Computed values

chalcopyrite copper thiogallate in No. 122 by PET-OMat-S (machine-learned potential) => mean lattice thermal conductivity at 300 K 8.567 W/(m K), lattice thermal conductivity across the c axis at 300 K 8.393 W/(m K), lattice thermal conductivity along the c axis at 300 K 8.914 W/(m K), mean lattice thermal conductivity at 300 K with a single isotope of each element 8.618 W/(m K) [experiment: thermal conductivity 9.3 W/(m K) (295 K)]